Calculated properties

BiSbTe3, atomically thin sheet; PBE+D3; conduction band minimum below the vacuum level 4.4 eV
LaYO3 (space group P-3m1), +2.4% biaxial strain in the (0001) plane; LDA; εs 26; vs observed: LaYO3 (Pnma): static permittivity 29 (film, La2O3 and Y2O3 combined 1:1)
InP (space group R-3m); GGA-PBE; volumetric mass density 4.545 g/cc; mean nearest-neighbor separation 2.413 Å; unit-cell edge length a 4.197 Å; c-axis length 20.95 Å; average nearest-neighbor distance at the 4-coordinate In site 2.665 Å; vs observed: InP (cubic -43m, F-43m): density 4787 kg/m³
ordered Ga0.75Al0.25Sb (space group Pmm2); mBJ; harmonic average of the effective mass of holes over crystal directions 0.184 m_e
ZnO (space group P4/mmm), biaxial ε∥ = +1.2%, (001) plane; LDA; volume 13 Å³/atom; vs observed: unstrained ZnO (P63mc): volume 11.90 Å³/atom (293 K, diffraction)
AlSc4N5 (space group R-3m), +2% biaxial strain in the (0001) plane, other dimensions held; PET-OMat-S (machine-learned potential); elastic strain energy 13.44 meV per atom; mean in-plane stress (negative in compression) 9.502 GPa
MoMnTaP3 (space group R3); SevenNet-0 (machine-learned potential); elastic stiffness coefficient c44 89.93 GPa; Poisson's ratio (Voigt–Reuss–Hill average) 0.348; longitudinal wave velocity of the polycrystalline aggregate 5.257 km s⁻¹; polycrystalline transverse sound velocity 2.539 km s⁻¹; Debye temperature derived from elastic moduli 354.1 K
Cs3Cl2Br (space group P-6m2); PBE+D3 (remark: doubtful); harmonic average of the effective mass of holes over crystal directions 4.436 m_e
Zr5C3Si2 (space group C2/m), at 3 GPa; LDA; volume 15 Å³/atom
B2 CoFe (space group Pm-3m), at 5 GPa; GGA-PBE; volume 11 Å³/atom; vs observed: CoFe (Pm-3m) at ambient pressure: volume 11.66 Å³/atom (diffraction)
NbCrCSi (space group R3m), (0001) biaxial strain, ε∥ = -2.4%, ε⊥ = 0; vdW-DF-cx; electronic density of states near the Fermi level (within about 0.2 eV) 0.918 states/eV per atom; average Fermi velocity 2.696 10⁵ m/s; highest spin magnetic moment among all atomic sites 0.003 Bohr magnetons
Al2GaAs3 (space group Cmcm), at 2 GPa; GGA-PBEsol; electronic density of states near the Fermi level (within about 0.4 eV) 0.371 states/eV per atom